First-principles data

- W3MoTe7Se (Pm): HSE06 calculated band gap 0.00 eV
- ordered MgS0.6Se0.4 (R3m): PBE V/N 24.5 Å^3/atom
- ferroelectric LiNbO3 (R3c): r²SCAN+rVV10 V/N 10.5 Å^3/atom [experiment: volume 10.63 Å³/atom (293 K, diffraction)]
- Cs2PbCdBr5Cl (Pmmm): SevenNet-0 (machine-learned potential) V/N 38.8 Å^3/atom
- ZnS, (10-10) film, about 10 Å thick, with O for the outermost S: PBEsol mean NN distance 2.110 angstrom, thickness t measured between outermost atomic centres 6.475 angstrom, shortest interatomic distance between a substituted site and the remainder of the film 1.858 angstrom
- HfSiC2 (R3m), (11-20) slab, film thickness 5.0 Å: MACE-MPA-0+D3(BJ) (machine-learned potential) surface energy 1.60 J/m²
- ordered Sn0.5Ge0.5O (P4/nmm): rVV10 calculated largest gap near EF 1.062 eV, calculated energy separation between the highest filled and lowest empty states 1.062 eV
- Co3Fe (Pm-3m): PBE density of states within about 0.4 eV of the Fermi energy 1.133 states/eV per atom, spin polarisation near the Fermi level -40.62 %, largest single-site spin moment (m_max) 2.575 Bohr magnetons
- HfTiO4 (P21212), neutral Hf vacancy, 24-atom cell, from the pure elements: PBEsol defect formation enthalpy ΔHf 16.96 eV
- ordered Mg0.5Zn0.5O (C2/m), (100) slab, film thickness 12.9 Å: PBE mean NN distance 2.126 angstrom, distance between the top and bottom atomic planes of the slab 10.82 angstrom, shortest interatomic distance d_min 2.083 angstrom
- zinc(II) oxide, (10-10) slab, film thickness 11.4 Å: PBE E_vac − E_CBM 4.90 eV [experiment: electron affinity 4.6 eV ((10-10) face)]
- TaWS4 (C2/m), freestanding sheet, 1L: PBE+D3(BJ) electron work function 5.84 eV
- 2H delafossite silver indium oxide, substitutional germanium on the indium site, 1-in-8 replacement: PBE substitution energy E_sub 0.40 eV
- BiSb3Te6 (Cm), freestanding sheet, 1L: HSEsol calculated band gap 1.09 eV [experiment: bulk BiSb3Te6 (alloy, R-3m): band gap 0.17 eV (FTIR absorption edge)]
- Ga3AlAs4 (Cm), (010) surface, 8.2 Å film: HSE06@PBE VBM depth below vacuum 5.44 eV
- ordered Mg0.5Hg0.5Se0.75Te0.25 (P3m1), substitutional bismuth on the tellurium site, 1-in-4 replacement: PBE (remark: doubtful: the moment doesn't fit the electron count, so bands are partly filled on this k-mesh) net magnetic moment of the simulation cell (spin only) 0.667 Bohr magnetons, largest single-site spin moment (m_max) 0.146 Bohr magnetons
- MnP-type chromium monophosphide, (001) slab, film thickness 8.8 Å: LDA (remark: doubtful) density of states within about 0.2 eV of the Fermi energy 1.109 states/eV per atom
- 2H-copper indium oxide (P6_3/mmc), neutral interstitial lithium atom, relative to the pure elements, supercell of 32 atoms: PBE+D3 (remark: doubtful: it includes the strain energy of another functional's geometry) defect formation enthalpy ΔHf -0.66 eV
- GeSiO4 (C2): PBE a 9.006 angstrom, b lattice parameter 5.093 angstrom, unit-cell edge length c 8.512 angstrom, ρ 2.802 g/cm3, β (conventional cell) 90.96 °
- SnGe4Si7 (P1), neutral Sn-on-Si antisite (site 1 of 7), 24-atom cell: r2SCAN mean outward relaxation of the nearest neighbours around the defect 0.147 angstrom, largest displacement of a host atom 0.204 angstrom
- MgCdW2O8 (P2): PBEsol V/N 11.8 Å^3/atom
- NiFe (P4mm), (110) slab, film thickness 5.3 Å: PBE magnetic moment 1.78 μB per atom
- Ge2SSe (Pmc21), sheet, 2 layers: optB86b-vdW (remark: doubtful) E_vac − E_CBM 3.56 eV
- 3R-NbS2 (R3m), Sb substituting for Nb, 25% Sb: r2SCAN density of states within about 0.4 eV of the Fermi energy 0.390 states/eV per atom
- TaVP2O10 (Cm): PBEsol mean nearest-neighbour distance of V 1.564 angstrom, mean nearest-neighbour distance of Ta 1.725 angstrom
- YPdAl (P31m): r2SCAN density of states within about 0.4 eV of the Fermi energy 0.633 states/eV per atom
- rock-salt lead(II) selenide, (001) slab, film thickness 15.3 Å: PW91 calculated band gap 0.72 eV [experiment: bulk PbSe (NaCl type, Fm-3m): band gap 0.26 eV (at L)]
- CsRbSnI6 (F-43m): PBEsol (remark: doubtful: the cell and its end members may not have kept one structure) ΔH_mix relative to Cs2SnI6 (Fm-3m) and Rb2SnI6 (Fm-3m) 0.216 meV per atom
- Pb2CGe (R3m), (11-20) slab, film thickness 6.6 Å: LDA (remark: doubtful) density of states within about 0.2 eV of the Fermi energy 0.414 states/eV per atom
- Ta2WMoP4 (Cm): MACE-MPA-0 (machine-learned potential) B0 225 GPa
- Hf4SeS7, sheet: LDA heat of formation -1.63 eV per atom
- ordered Ge0.1875Si0.8125 (Pm), neutral silicon vacancy (site 10 of 13), 32 atoms/cell: PBE mean outward relaxation of the nearest neighbours around the defect -0.071 angstrom, largest displacement of a host atom 0.412 angstrom